Crystal & Symmetry & System & Functional & Remark & Result & experiment \\
\hline
Mo4CuGeC2 & P-6m2 & on the lattice of Mo4AuGeC2 & r2SCAN & - & mean distance to the nearest neighbour 2.281 Å; mean distance from the Cu site to its 12 nearest neighbours 2.965 Å & - \\
PtPdGeSi & P4mm & - & HSE06 & - & elastic constant C33 355.5 GPa; elastic constant C44 84.29 GPa; Poisson's ratio (Hill average) 0.324; longitudinal speed of sound in a polycrystal 4.785 km/s; transverse speed of sound in a polycrystal 2.439 km/s; elastic Debye temperature 330.2 K & - \\
Co₂FeGa & Fm3̄m, No. 225 & - & HSEsol & - & bulk modulus 138 GPa & - \\
Cr & Im-3m & - & ADP (force field) & - & volume 12 Å³/atom & volume 11.99 Å³/atom (diffraction) \\
AuCu3Sn4 & C2/m & - & r2SCAN & - & theoretical band gap 0.0 eV & - \\
V4FeS4 & I4/m & - & PBEsol & - & formation energy -1.0 eV/atom & - \\
Ag₂HfSO₆ & Fm3̄m, No. 225 & - & PBEsol & - & mean electron effective mass 0.31 m_e & - \\
Li₂HgGeS₂Se₂ & Fmm2, No. 42 & - & PBEsol & doubtful & static dielectric constant 12 & - \\
Mn₂SbN & P6̄m2, No. 187 & - & PBEsol & not the ground state & volume 12 Å³/atom & - \\
CoPt2Ni6 & C2/m & - & PBEsol & - & formation energy 0.0 eV/atom & - \\
Na₂LiMnH₆ & P3̄m1, No. 164 & - & PBEsol & - & shear modulus (Hill average) 12.25 GPa; Young's modulus (Hill average) 30.08 GPa; elastic constant C11 45.62 GPa; elastic constant C12 10.51 GPa; elastic constant C13 -2.74 GPa; elastic constant C33 64.74 GPa & - \\
ScPd6Si2 & P-62m & - & PET-MAD-S 1.6 (machine-learned potential) & - & shear modulus (Hill average) 35.54 GPa; Young's modulus (Hill average) 98.91 GPa; elastic constant C11 207.1 GPa; elastic constant C12 165.6 GPa; elastic constant C13 124.9 GPa; elastic constant C33 160.0 GPa & - \\
B2 MnRh & - & - & PBEsol & - & bulk modulus 206 GPa & - \\
KRhSe₂ & R3̄m, No. 166 & -2% uniaxial strain along [0001] & HSE06 & doubtful & hole mass (harmonic mean over directions) 1.298 m_e & - \\
CsMnBr3 & P63/mmc & -2% biaxial strain in the (0001) plane & r2SCAN & not the ground state & largest spin moment on one atom 4.595 μB; orbital moment of the most magnetic element 0.013 μB; energy relative to the unstrained cell 3.220 meV/atom; mean in-plane stress, positive in tension -0.822 GPa & unstrained CsMnBr3 (P63/mmc): ordered moment 3.3 μB (for Mn, neutron diffraction) \\
Ti₅Pt₃Ni₂Ge₅ & C2, No. 5 & at 15 GPa & HSE06 & - & lattice constant a 12.64 Å; lattice constant b 5.656 Å; lattice constant c 8.929 Å; density 9.542 g/cm³; mean distance to the nearest neighbour 2.408 Å; shortest distance from Ni to its first shell of neighbours 2.381 Å & - \\